DyIrSi (Pnma): theory against experiment

### Volume
| source | value | notes |
|---|---|---|
| r²SCAN | 17.78 Å³/atom | calculated |
| lab | 17.72 Å³/atom | diffraction |